Calculated properties

LDA predicts that rhombohedral Bi2InS6Sb (R3m) has an energy of formation of -0.51 eV/atom.

Experimentally, OZn (P63mc) has a Young's modulus of 123 GPa. Experimentally, OZn (zincite, P63mc) has a shear modulus of 44.2 GPa (polycrystal, 298 K, 99% dense, ultrasonic interferometry). PBEsol predicts that B3 OZn has a shear modulus (Hill average) of 39.53 GPa, a Young's modulus (Hill average) of 108.7 GPa, an elastic constant C11 of 170.9 GPa, an elastic constant C12 of 132.8 GPa and an elastic constant C44 of 64.16 GPa.

AM05 predicts that cubic Cu2Te has a volume of 19.0 Å³/atom.

As measured, AgBr (Fm-3m) at ambient pressure has a volume of 24.04 Å³/atom (diffraction). SevenNet-l3i5 (machine-learned potential) predicts that rock-salt AgBr (Fm-3m) (at 4 GPa) has a volume of 23.1 Å³/atom.

PET-OMat-S (machine-learned potential) gives rhombohedral ordered PbSe0.5Te0.5 (R-3m) a volume of 32.6 Å³/atom.

When unstrained ILiO3 (P63) is measured, the highest zone-centre phonon is 848 cm⁻¹ (single crystal, E1 polar mode, Raman). PBEsol predicts that hexagonal ILiO3 (P63) (+3% uniaxial strain along [0001], other dimensions held) (remark: without LO-TO splitting) has a top optical phonon of 777 cm-1.

revTPSS gives orthorhombic Co3Pd2RuSi3 (Amm2) a net moment of 0.35 μB/atom.

HSE06@PBE gives orthorhombic AsCaCdI (Pmm2) (at 1 GPa) a calculated smallest direct gap of 2.017 eV.